{"compound": "galena (lead(II) sulfide)", "method": "optB86b-vdW", "lattice constant a [Å]": 5.955, "expt.": "a = 5.936 Å (cubic, 299 K)"}
{"compound": "antifluorite potassium selenide", "space_group": "Fm3̄m", "method": "HSE06", "lattice constant a [Å]": 7.704, "expt.": "a = 7.68 Å (fluorite, X-ray diffraction)"}
{"compound": "BaAl4Se7", "space_group": "Pc", "method": "r²SCAN", "atomic volume [Å^3/atom]": 26.8, "expt.": "volume = 25.32 Å³/atom (93 K, diffraction)"}
{"compound": "NaCl-type lithium bromide", "system": "on the r2SCAN structure", "method": "G0W0 from HSE06", "computed minimum direct band gap [eV]": 7.89, "expt.": "band gap = 7.6 eV (rock salt, mostly low-temperature values)"}